MoSe12Ti3W2 in P-62m, no. 189 was studied in PET-OMat-S (machine-learned potential) (remark: doubtful: it includes the strain energy of another functional's geometry), where its mixing enthalpy with respect to P-6m2 TiMoSe4 and P-6m2 TiWSe4 equals 0.342 meV/atom. Within LDA, zinc blende CSn in F-43m, no. 216 (remark: doubtful: it includes the strain energy of another functional's geometry) is found to have a ΔH_f of 0.79 eV per atom. Fe2P in P4/nmm, no. 129 was studied in TPSS, where its DOS within ~0.4 eV of E_F equals 0.832 states/eV per atom, its spin polarization near the Fermi level equals -57.34 % and its max. atomic spin moment m_s equals 1.739 μ_B. In the lab, Fe2P (P-62m) shows an ordered moment of 1.7 μB (single crystal, for Fe, 77 K, polarized neutron diffraction at liquid-nitrogen temperature). Al5As3GaP2Sb in Cm, no. 8 was studied in GGA-PBEsol, where its volume per atom equals 23.0 Å³ per atom. Within PET-OMat-S (machine-learned potential), NbS4Se2W2 in Cm, no. 8 (remark: doubtful: it includes the strain energy of another functional's geometry) is found to have a ΔH_f of -0.79 eV per atom. Within PET-OMat-S (machine-learned potential), ordered Ta0.5Nb0.5N in P-6m2, no. 187 is found to have a bulk elastic modulus of 338 GPa. Zr2Sn2S7Se in Cm was studied in r²SCAN, where its lattice parameter a equals 12.91 Å, its cell length b equals 7.426 Å and its cell length c equals 7.388 Å. Zn-site Ni (Ni_{Zn}) (site 1 of 4) in MgO3Zn2 in P3m1, no. 156 (1 in 12) was studied in GGA-PBEsol (remark: doubtful: the moment doesn't fit the electron count, so bands are partly filled on this k-mesh), where its total magnetization of the cell equals 2.126 μ_B and its max. atomic spin moment m_s equals 1.555 μ_B. OPa4S7 in P-43m, no. 215 was studied in LDA, where its DOS within ~0.4 eV of E_F equals 1.825 states/eV per atom, its spin polarization near the Fermi level equals 30.61 % and its max. atomic spin moment m_s equals 0.638 μ_B. The (010) facet of HgPb2Sn in Cm, no. 8 (3.4 Å film) was studied in r²SCAN, where its vacuum work function equals 4.04 eV. Within GGA-PBEsol, the (001) facet of CoGeNiSi in P21/m, no. 11 (5.9 Å film) is found to have a surface energy γ of 1.90 J/m². Within GGA-PBEsol, a neutral Nb vacancy in a sheet of NbS2 (36-atom cell) is found to have a vacuum work function of 6.11 eV. Within r2SCAN+rVV10, a free-standing 2D crystal of rhombohedral graphite (C) in R-3m, no. 166 (4 layers) is found to have an energy of cleavage of 0.41 J/m². The (10-10) surface of wurtzite InN in P63mc (12.3 Å film) was studied in GGA-PBE (remark: doubtful: it includes the strain energy of another functional's geometry), where its surface energy γ equals 1.25 J/m². The (11-20) facet of C2GaV in R3m, no. 160 (9.9 Å film) was studied in LDA (remark: doubtful: it includes the strain energy of another functional's geometry), where its surface energy γ equals 2.17 J/m². The (010) surface of TiMo2 in P21/m (11.0 Å film) was studied in GGA-PBEsol, where its surface energy γ equals 2.72 J/m².